DFT results

BiSbTe₃ (space group P2₁/m); r2SCAN+rVV10; calculated lowest direct energy gap with spin–orbit effects: 0.38 eV
CsRbK₂Sb₂O₅ (space group Cm); r²SCAN; calculated lowest direct energy gap with spin–orbit effects: 3.24 eV
K2SrSnTe4 (space group I-42m); r2SCAN+rVV10; calculated lowest direct energy gap with spin–orbit effects: 1.15 eV
Tl₂HfBr₅Cl (space group I4mm); r2SCAN+rVV10; calculated lowest direct energy gap with spin–orbit effects: 3.20 eV
CuInW2O8 (space group C2/c); r²SCAN; calculated lowest direct energy gap with spin–orbit effects: 0.84 eV
Cs₂PaSI₅ (space group I4mm); r2SCAN+rVV10; calculated lowest direct energy gap with spin–orbit effects: 1.60 eV
Ba2Ca2BiAsO (space group I4mm); r2SCAN+rVV10; calculated lowest direct energy gap with spin–orbit effects: 0.20 eV
Li₂PtI₆ (space group R-3); r2SCAN+rVV10; calculated lowest direct energy gap with spin–orbit effects: 1.26 eV
Tl₄ThTe₄ (space group C2/m); r2SCAN+rVV10; calculated lowest direct energy gap with spin–orbit effects: 1.09 eV
CdSbCl (space group Ima2); r2SCAN+rVV10; calculated lowest direct energy gap with spin–orbit effects: 0.54 eV
SbF₃ (space group R-3); r2SCAN+rVV10; calculated lowest direct energy gap with spin–orbit effects: 5.39 eV
Cs₂Rb₂ZnBi₂ (space group R-3m); r2SCAN+rVV10; calculated lowest direct energy gap with spin–orbit effects: 0.43 eV
Ba₁₃Sn₈Si₆As₂₂ (space group I-42m); r2SCAN+rVV10; calculated lowest direct energy gap with spin–orbit effects: 0.97 eV
Ba₃Ti₄Ta₄O₂₁ (space group C2/c); r²SCAN; calculated lowest direct energy gap with spin–orbit effects: 2.73 eV
LaIClF (space group R3m); r2SCAN+rVV10; calculated lowest direct energy gap with spin–orbit effects: 3.02 eV
Cs2AgTaSe4 (space group Fddd); r2SCAN+rVV10; calculated lowest direct energy gap with spin–orbit effects: 2.50 eV
La₂HfN₂S₂ (space group I4/mmm); r²SCAN; calculated lowest direct energy gap with spin–orbit effects: 1.08 eV
C₁₅H₉F₉Sn (space group P-1); r2SCAN+rVV10; calculated lowest direct energy gap with spin–orbit effects: 3.94 eV
beta-SbO₂; r²SCAN; calculated lowest direct energy gap with spin–orbit effects: 2.88 eV [expt.: SbO2 (Pna21): band gap 3.26 eV (powder, UV-vis absorption at room temperature)]
BiAsS₃ (space group Pnma); r2SCAN+rVV10; calculated lowest direct energy gap with spin–orbit effects: 0.35 eV
Sr₄HgF₁₀ (space group I4/m); r²SCAN; calculated lowest direct energy gap with spin–orbit effects: 4.18 eV
ordered LiZr₀.₅Ti₀.₅RhSn (space group P-4m2); r²SCAN; calculated lowest direct energy gap with spin–orbit effects: 1.44 eV
Rb₂(N₃)I (space group P4/mbm); r2SCAN+rVV10; calculated lowest direct energy gap with spin–orbit effects: 4.57 eV
CsNaHfF₆ (space group P-31c); r²SCAN; calculated lowest direct energy gap with spin–orbit effects: 7.74 eV
RbSb(SO₄)₂ (space group R32); r²SCAN; calculated lowest direct energy gap with spin–orbit effects: 4.08 eV
C₁₆H₈I₂N₂O₂ (space group P2₁/c); r2SCAN+rVV10; calculated lowest direct energy gap with spin–orbit effects: 1.12 eV [expt.: C16H8I2N2O2 (P21/c): optical gap 1.68 eV (film, 20 nm, UV-vis absorption)]
CsK2Tl3F6 (space group C2/m); r²SCAN; calculated lowest direct energy gap with spin–orbit effects: 3.43 eV
MgTaIrZn (space group F-43m); r²SCAN; calculated lowest direct energy gap with spin–orbit effects: 0.93 eV
SrBiCuTe₃ (space group P2₁/m); r2SCAN+rVV10; calculated lowest direct energy gap with spin–orbit effects: 0.15 eV
Ba₄TiIr₂O₁₀ (space group Cmc2₁); r²SCAN; calculated lowest direct energy gap with spin–orbit effects: 0.65 eV
Rb₂KTlF₆ (space group P2₁/c); r²SCAN; calculated lowest direct energy gap with spin–orbit effects: 4.64 eV
orthorhombic CsCaI₃ (space group Pnma); r2SCAN+rVV10; calculated lowest direct energy gap with spin–orbit effects: 4.14 eV